First-principles data

[DFT-LDA] Bi2 S3 (P21/c): electron effective mass m* = 0.14 m0 [experiment: Bi2 S3 (Pnma): electron mass = 0.76 m_e (polycrystal, 3.4e+19 carriers per cm³, 295 K)]
[r²SCAN0] Na3LaCl6 (R3): calculated energy band gap = 7.90 eV
[PET-OMAD-S (machine-learned potential)] Cu3 In2 (P-3m1): mean atomic volume = 16.4 Å³/atom
[r2SCAN meta-GGA] Cu5 Nb3 Ti2 (P4/mmm): density of states N(E) averaged over approximately EF ± 0.2 eV = 0.936 states/eV per atom
[rVV10] 1T-PtS2 (P-3m1), +1% biaxial strain in the (10-10) plane: energy relative to the unstrained structure = 1.081 meV atom⁻¹, average of the two in-plane principal stresses (tension taken as positive) = 1.130 GPa
[DFT-LDA] γ-nitrogen (N), at 1 GPa: directionally averaged hole effective mass (harmonic mean) = 4.419 m0
[DFT (PBEsol)] Cu3 Se2 (R32), on the lattice of Pd3Se2: c33 = 35.34 GPa, c44 = 8.17 GPa, Poisson's ratio from the Hill-averaged bulk and shear moduli = 0.407, aggregate compressional wave velocity VP = 2.704 km/s, S-wave velocity of the polycrystalline material = 1.069 km/s, elastic-constant Debye temperature TD = 136.7 K
[r2SCAN meta-GGA] LaGa6Al (P4/mmm): unit-cell parameter a = 4.668 angstrom, c-axis lattice parameter = 7.321 angstrom, ρ = 6.082 g cm⁻³, mean NN distance = 2.652 angstrom, shortest Al–X distance (X in the first shell) = 2.669 angstrom, maximum distance from Al to its first-shell neighbors = 2.669 angstrom
[PET-OMat-S (machine-learned potential)] Cu7 Ru1 (Fm-3m): ΔHf = 0.15 eV atom⁻¹
[DFT (PBEsol)] Mn1 S2 Te1 (R-3m), -1% biaxial strain in the (0001) plane (remark: doubtful): magnetocrystalline anisotropy energy (positive for an easy axis) = -0.127 meV atom⁻¹
[rVV10] C3H10Cl2N2O4 (P-1): calculated energy band gap = 5.31 eV
[DFT (PBEsol)] ScTiNi4Al2 (P-6m2) (remark: without LO-TO splitting): highest Γ-point phonon frequency = 373 cm-1
[DFT (PBEsol)] rock salt BaS (Fm-3m), +2.4% biaxial strain in the (111) plane: unit-cell parameter a = 6.395 angstrom, ρ = 4.308 g cm⁻³, mean NN distance = 3.198 angstrom, shortest S–X distance (X in the first shell) = 3.198 angstrom, maximum distance from S to its first-shell neighbors = 3.198 angstrom, εzz (z normal to the (111) plane) = -2.386 % [experiment: unstrained BaS (Fm-3m): density = 4.25 g/cm³; unstrained BaS (rock salt, Fm-3m): a = 6.39 Å]
[MEAM (force field)] Co1 Ni5 (P-62m): lowest zone-center optical phonon frequency (negative if imaginary) = 159.4 cm-1
[HSE06 hybrid DFT] NaBa2Fe2N3 (C2/c): ρ = 5.054 g cm⁻³, mean NN distance = 2.156 angstrom, unit-cell parameter a = 6.847 angstrom, lattice parameter b = 11.87 angstrom, c-axis lattice parameter = 7.300 angstrom, mean Na-site bond distance (CN = 2) = 2.402 angstrom
[r2SCAN meta-GGA] Ca2 Cr3 Ni3 P6 Sr1 (F222), at 9 GPa: maximum distance from Sr to its first-shell neighbors = 3.176 angstrom, (V − V0)/V0 = -11.09 %